Simulation summary

1. GdBiF6 (#26): DFT-r2SCAN calculated least direct gap 5.46 eV
2. LaNiSi (#129): r²SCAN+rVV10 energy of formation -0.73 eV/atom
3. Cs2AgCl4 (#64): HSEsol calculated least direct gap 1.35 eV, density 3.77 g/cm³, energy above competing phases -4 meV/atom
4. AgTeI (P41): r²SCAN+rVV10 volume 33.6 Å³/atom
5. LiFe2P2 (#99): DFT-r2SCAN density 3.53 g/cm³, energy above competing phases 155 meV/atom, cohesive energy 3.92 eV/atom, states at Fermi level 0.39 per eV per atom
6. KNi4F12 (#146): r²SCAN+U calculated band gap 1.07 eV
7. Sc6Co2Sn (#71): DFT-PBE net moment 0.00 μB/atom
8. TiMo (#67): r²SCAN+rVV10 volume 16.1 Å³/atom
9. BaPd2P2 (#123): DFT-r2SCAN volume 20.9 Å³/atom
10. Cs2MgNiCl6 (#164): r²SCAN+rVV10 density 3.52 g/cm³, energy above competing phases -1 meV/atom, cohesive energy 3.64 eV/atom
11. MgSiF6 (R-3): DFT-r2SCAN net moment 0.00 μB/atom
12. BCTSe (#40): r²SCAN+rVV10 density 5.56 g/cm³, energy above competing phases 4 meV/atom, cohesive energy 3.97 eV/atom; vs measured: density = 5.555 g/cm³ (orthorhombic, calculated from X-ray cell)
13. TiRu3Os2Al4 (#123): DFT-r2SCAN bulk modulus 236 GPa
14. LaNi2P2 (#129): DFT-r2SCAN energy of formation -1.06 eV/atom
15. lithium zinc phosphide (#216): DFT-r2SCAN energy of formation -0.66 eV/atom
16. InAl2P3 (#36): HSEsol volume 21.7 Å³/atom
17. BeTiN2 (#156): DFT-PBE net moment 0.00 μB/atom
18. SrCdHf2O6 (#31): DFT-r2SCAN energy of formation -3.19 eV/atom
19. BiF3 (Pnma): DFT-r2SCAN energy of formation -2.61 eV/atom; vs measured: formation enthalpy = -899.6 kJ/mol (solution calorimetry)
20. TlSnS2 (C2/m): DFT-r2SCAN states at Fermi level 0.443 per eV per atom
21. lithium hexafluorobismuthate (#84): DFT-HSE06 calculated least direct gap 5.43 eV
22. KPdRuF7 (#15): a study of an altermagnet's splitting in HSE06 (with r²SCAN's k-mesh correction) (remark: from a coarse k-mesh) mean altermagnetic splitting in HSE06 0.036 eV
23. orthorhombic zinc silicon nitride (#33): DFT-PBE shear modulus 117 GPa, Young's modulus 291 GPa
24. PSF3 (P-3m1): r²SCAN+D4 net moment 0.00 μB/atom
25. LiAcSiS4 (P31): HSEsol calculated band gap 3.61 eV
26. Nb2BN (Cmcm): DFT-PBE bulk modulus 285 GPa
27. Pt6Cu2B (Fm-3m): DFT-r2SCAN energy of formation -0.16 eV/atom
28. (SOCl2)2(Cl2) (#2): r²SCAN+rVV10 density 2.04 g/cm³, energy above competing phases 15 meV/atom, cohesive energy 2.56 eV/atom
29. magnesium fluorotitanate (#148): DFT-HSE06 calculated least direct gap 7.05 eV
30. Ti3Pd4Sb4 (P-43m): DFT-PBE volume 21.6 Å³/atom
31. NaBa2Ta3O10 (#119): r²SCAN+rVV10 bulk modulus 102 GPa
32. ZrVAs (#62), double counting: fixed, kelvin: 600: PBEsol+DMFT at 600 K with a fixed double counting magnetic ions' share of the states at the poorer edge of the gap by DMFT, taken as 0 if there is no gap or a wide band sets it 0.0 %